First-principles data

chalcopyrite ZnSiSb$_{2}$ by MGGAC → effective mass of electrons 0.37 m_e
RbSnScF6 (P1) by r2SCAN (remark: doubtful) → static relative permittivity 11.8
manganese monoxide (Cmc2$_{1}$), -2% biaxial strain in the (001) plane by r2SCAN+rVV10 → mean atomic volume 12.5 Å3/atom [measured: unstrained MnO (Fm-3m): volume = 10.97 Å³/atom (diffraction)]
CoCu4In (F-43m) by PBEsol (remark: not the ground state) → bulk modulus B$_{0}$ 147 GPa
β-bismuth tetratitanate by r2SCAN → mean atomic volume 12.2 Å3/atom [measured: volume = 12.24 Å³/atom (diffraction)]
cesium sodium cadmium sulfide CsNaCdS$_{2}$ (I$\bar{4}$m2) by HSE06 → calculated E$_{g}$ (direct) 2.717 eV, directional harmonic mean hole mass ⟨1/m$_{h}$*⟩⁻¹ 1.010 m_e, shear modulus (VRH average) 10.66 GPa, Young's modulus E in the Hill approximation 27.52 GPa, C11 53.15 GPa, C12 10.78 GPa
Ga1 S1 Sb3 Te5 (R3m), at 2 GPa by r2SCAN+rVV10 → a-axis lattice constant 4.107 Å, unit cell dimension c 57.96 Å, mass per unit volume 6.501 g/cm^3, average nearest-neighbour interatomic distance 2.872 Å, shortest Te nearest-neighbour distance 2.744 Å, longest center-to-vertex distance in the Te coordination polyhedron 3.155 Å
Cu1 N2 P1 (I$\bar{4}$2d) by r2SCAN → mean atomic volume 9.5 Å3/atom
lithium copper gallium selenide LiCuGa$_{2}$Se$_{4}$ (I$\bar{4}$), +1.5% uniaxial strain along [110] by r2SCAN → calculated energy band gap 1.33 eV
zinc telluride (P6$_{4}$22), +2.4% biaxial strain in the (11-20) plane by HSE06 → lowest ω$_{opt}$(Γ) (< 0 if imaginary) 50.17 cm⁻¹
Ag2 Ge1 Hg1 S2 Te2 (C2), -4.5% uniaxial strain along [010], other dimensions held by r2SCAN (remark: without LO-TO splitting) → top zone-centre optical mode 375 cm⁻¹
defect stannite ZnGa2Se4 (I-42m) by r2SCAN+D4 → mean atomic volume 23.6 Å3/atom
potassium metagallate (I$\bar{4}$2d) by WC → mean atomic volume 15.0 Å3/atom [measured: KGaO2 (Pbca): volume = 15.07 Å³/atom (diffraction)]
T′-lanthanum cuprate (I4/mmm), +1% biaxial strain in the (001) plane by r2SCAN → out-of-plane strain normal to (001) -0.642 %
SnBi4Se7 (P-3m1) by LDA → calculated E$_{g}$ (direct) 0.228 eV
rubidium tellurite (P321) by HISS → lowest ω$_{opt}$(Γ) (< 0 if imaginary) 57.06 cm⁻¹